First-principles data

Measurements on Ni1 O6 Ta2 (P42/mnm) find an ordered moment of 1.6 μB (for Ni, 1.5 K, neutron powder diffraction). According to WC, Ni1 O6 Ta2 in P4_2/mnm has a largest spin moment on one atom of 1.578 μB.